First-principles data

GdPdBi (space group F-43m); r²SCAN; bulk modulus B: 84 GPa
caesium thiocyanate (CsSCN) (space group Pnma); PBE+D3; bulk modulus B: 13 GPa; vs lab value: bulk modulus 13.2 GPa (adiabatic)
LaNiO2 (space group P4/mmm); B3LYP; bulk modulus B: 145 GPa
Re2C (space group P63/mmc), on the r2SCAN structure; RPA; bulk modulus B: 403 GPa; vs lab value: bulk modulus 405 GPa (powder XRD under compression)